Simulation summary

cubic SrF2 in Fm-3m by PBE0 => calculated minimum vertical band gap 9.915 eV
GaBAsP in R3m, rhombohedral, ε_[1-100] = +0.75%, uniaxial by HSE06@PBE => calculated minimum vertical band gap 1.929 eV
cadmium zinc oxide CdZn₃O₄ in Pm, monoclinic by HSE06@PBE => calculated minimum vertical band gap 1.955 eV [observed: CdZn3O4 (alloy, P63mc): band gap 2.46 eV (film, near-band-edge luminescence)]
Y₃O₄Cl in P4/mmm, tetragonal by HSE06@PBE => calculated minimum vertical band gap 3.705 eV